Computed values

compound, symmetry, case, method, remark, result, experiment
CuK5Sb2, #166, +2.4% equibiaxial strain in (0001), GGA-PBEsol, doubtful, "one-third of the trace of the high-frequency dielectric tensor 6.917; n_avg (long-wavelength limit, mean over directions) 2.630", -
ZrHf2S6, #148, +1% equibiaxial strain in (0001), DFT-LDA, -, computed direct band gap 1.395 eV, -
MoTaSe4, P-6m2, -, vdW-DF-cx, doubtful: it includes the strain energy of another functional's geometry, E_form -0.74 eV atom⁻¹, -
PtSnS2Se2, #6, -, optB86b-vdW, -, V/N 22.0 Å3/atom, -
Mg2STe, P3m1, -, MACE-MPA-0 (machine-learned potential), -, lowest zone-center optical phonon frequency (negative if imaginary) 66.83 1/cm, -
In2ZnNi, #164, -, GGA-PBEsol, -, elastic tensor component C33 152.6 GPa; elastic tensor component C44 22.68 GPa; Poisson's ratio νH in the Hill approximation 0.359; polycrystalline longitudinal elastic wave velocity vl 3.737 km s⁻¹; vt (polycrystal) 1.754 km s⁻¹; Debye temperature ΘD from the average sound velocity 221.3 K, -
spinel Co3S4, -, +2.25% equibiaxial strain in (001), GGA-PBEsol, doubtful, lowest zone-center optical phonon frequency (negative if imaginary) 109.0 1/cm, -
Cu5Ni2, #12, "(001) plane strained biaxially by +3.6%, remaining dimensions unchanged", GGA-PBEsol, doubtful, density of states within about 0.2 eV of the Fermi energy 0.574 states/eV per atom; E_strain 33.25 meV per atom, -
Re3B, #63, -1.5% equibiaxial strain in (001), DFT-LDA, -, computed band-gap energy 0.00 eV, "unstrained Re3B (Cmcm): band gap = 0 eV (a metal, no gap)"
Ti2NbHfO8, #35, -, r²SCAN+D3(BJ)-ATM, doubtful: it includes the strain energy of another functional's geometry, E_form -3.30 eV atom⁻¹, -
ZrSSe, -, "free-standing 2D crystal, in-plane εxx = εyy = +0.8%", GGA-PBEsol, -, mean nearest-neighbour (NN) spacing 2.596 Å; thickness excluding van der Waals radii 2.998 Å; smallest first-neighbour distance of zirconium 2.549 Å; longest center-to-vertex distance in the Zr coordination polyhedron 2.690 Å, -
SrVAs2, P21/c, -, r²SCAN, -, largest local spin magnetic moment μ_spin 1.367 Bohr magnetons, -
MoSeTe, #186, -, GW (G0W0 from PBE), -, computed band-gap energy 0.96 eV, -
Fe2Th, #227, pressure: 9 GPa, DFT-LDA, -, density of states within about 0.2 eV of the Fermi energy 1.571 states/eV per atom; near-EF spin polarization -48.66 %; largest local spin magnetic moment μ_spin 1.436 Bohr magnetons, -
CaSrGe, #62, -, PET-OMAD-S (machine-learned potential), -, V/N 29.5 Å3/atom, volume = 30.77 Å³/atom (diffraction)
MgCdZn2S4, P3m1, -, GGA-PBEsol, -, Debye temperature ΘD from the average sound velocity 297.8 K, -
HfZr3N4, P-6m2, -, WC, "doubtful: the k-mesh, or the interpolation on it, may be too coarse", density of states within about 0.2 eV of the Fermi energy 0.282 states/eV per atom, -
SnSe, -, "free-standing 2D crystal, in-plane εxx = εyy = +2%", GGA-PBEsol, -, computed band-gap energy 0.91 eV, -
Ti2PbBaO6, #123, +2% equibiaxial strain in (110), MACE-MPA-0+D3(BJ) (machine-learned potential), -, E_strain 10.70 meV per atom; average in-plane stress (σxx + σyy)/2 (tensile > 0) 6.591 GPa, -
Sn2Si5C2Ge5, R3m, -1% uniaxial strain along [0001], GGA-PBE, -, lattice constant a 3.854 Å; cell length c 66.20 Å; calculated density 4.474 g/cm3; mean nearest-neighbour (NN) spacing 2.273 Å; smallest first-neighbour distance of silicon 1.903 Å; longest center-to-vertex distance in the Si coordination polyhedron 2.405 Å, -
ordered Zr0.25Ti1.75N, #38, -2% strain applied along the [001] axis, PET-MAD-S 1.6 (machine-learned potential), -, V/N 12.6 Å3/atom, -
GeC3, #25, -, DFT-LDA, -, computed direct band gap 0.810 eV, -
NiFeP, #6, -2% equibiaxial strain in (010), GGA-PBE, -, V/N 10.8 Å3/atom, -
LuSi2, #191, +1% equibiaxial strain in (0001), GGA-PBE, -, lowest zone-center optical phonon frequency (negative if imaginary) 147.0 1/cm, -
Mg2HgCdSe4, #25, +3% shear deformation between [010] and [100], PET-OMAD-S (machine-learned potential), without LO-TO splitting, top zone-centre optical mode 276 1/cm, -
BaSi2, P6/mmm, -, GGA-PBE, -, density of states within about 0.2 eV of the Fermi energy 0.635 states/eV per atom; average Fermi velocity 5.468 10⁵ m/s; energy per atom referenced to the Pnma structure 40.75 meV per atom, -
rutile SnO2, #136, -1.5% strain applied along the [001] axis, GGA-PBE, -, computed band-gap energy 0.75 eV, unstrained SnO2 (P42/mnm): band gap = 3.5 eV (approximate)
chalcopyrite BeSiN2, -, "uniaxially strained by +1.6% along [001], zero transverse strain", GGA-PBEsol, without LO-TO splitting, top zone-centre optical mode 870 1/cm, -
FeSe, #129, in the unit cell of FeTe, rVV10, -, lowest zone-center optical phonon frequency (negative if imaginary) 134.1 1/cm, -
WTiCN, #160, -, GGA-PBE, -, V/N 10.2 Å3/atom, -
VTaO5, #31, "(010) plane strained biaxially by +1.6%, remaining dimensions unchanged", GGA-PBE, -, lowest zone-center optical phonon frequency (negative if imaginary) -28.87 1/cm, -
Li2CuW2O8, P-1, +3% uniaxial strain along [100], GGA-PBE, doubtful, computed band-gap energy 0.57 eV, -